Computed values

formula	space group	case	functional	remark	maximum zone-center phonon frequency (no LO-TO splitting) [1/cm]	experiment
orthorhombic Pb₂BiTaO₆	Amm2	-	SevenNet-0+D3(BJ) (machine-learned potential)	without LO-TO splitting	784	-
alpha-lithium oxide	-	biaxial ε∥ = +1.2%, (110) plane	rigid-ion Morse (force field)	without LO-TO splitting	551	unstrained Li2O (antifluorite, Fm-3m): highest zone-centre phonon = 520 cm⁻¹ (powder, Raman spectroscopy)
trigonal Ge₂Ga₂Se₅	P3̄m1	-	LDA	without LO-TO splitting	233	-
hexagonal InTe (indium monotelluride)	P6̄m2	biaxial ε∥ = +0.75%, (0001) plane	PBE+D3(BJ)	without LO-TO splitting	201	-
orthorhombic SnSeO₄	Pnma	-	PBEsol	without LO-TO splitting	883	-
rhombohedral potassium niobate	R3m	-	PBEsol	without LO-TO splitting	566	highest zone-centre phonon = 600 cm⁻¹ (A1(TO) frequency)
tetragonal SnSi₂	I4̄m2	biaxial ε∥ = +1.6%, (110) plane	r²SCAN	without LO-TO splitting	437	-
B2 LaMg	Pm-3m	-	r²SCAN	without LO-TO splitting	201	-
tetragonal RbKCl₂	P4/mmm	-	PBE+D3(BJ)	without LO-TO splitting	149	-
HfZr3O8	P1	-	SevenNet-l3i5 (machine-learned potential)	without LO-TO splitting	721	-
trigonal KAgB₂H₈	P3m1	-	PET-MAD-S 1.6 (machine-learned potential)	without LO-TO splitting	2530	-
rhombohedral GeSi₃	R3m	biaxial ε∥ = +1.5%, (0001) plane	LDA	without LO-TO splitting	486	Si0.75Ge0.25 (diamond-type random alloy, Fd-3m): highest zone-centre phonon = 502 cm⁻¹ (film, 300 K, Raman scattering)
hexagonal-diamond germanium	-	-2.25% uniaxial deformation along [112̄0]	GFN1-xTB (tight binding)	without LO-TO splitting	241	unstrained Ge (4-layer polytype, P63/mmc): highest zone-centre phonon = 299 cm⁻¹ (powder, Raman)
orthorhombic Fe₉AuSn₂	Cmmm	-	MACE-MPA-0 (machine-learned potential)	without LO-TO splitting	220	-
cubic SrMgPt₆O₈	Pm3̄	-	MACE-MPA-0 (machine-learned potential)	without LO-TO splitting	510	-
tetragonal Sr₂GaTaO₆ (strontium gallium tantalate)	I4/m	biaxial ε∥ = -0.5%, (001) plane	PBE	without LO-TO splitting	810	-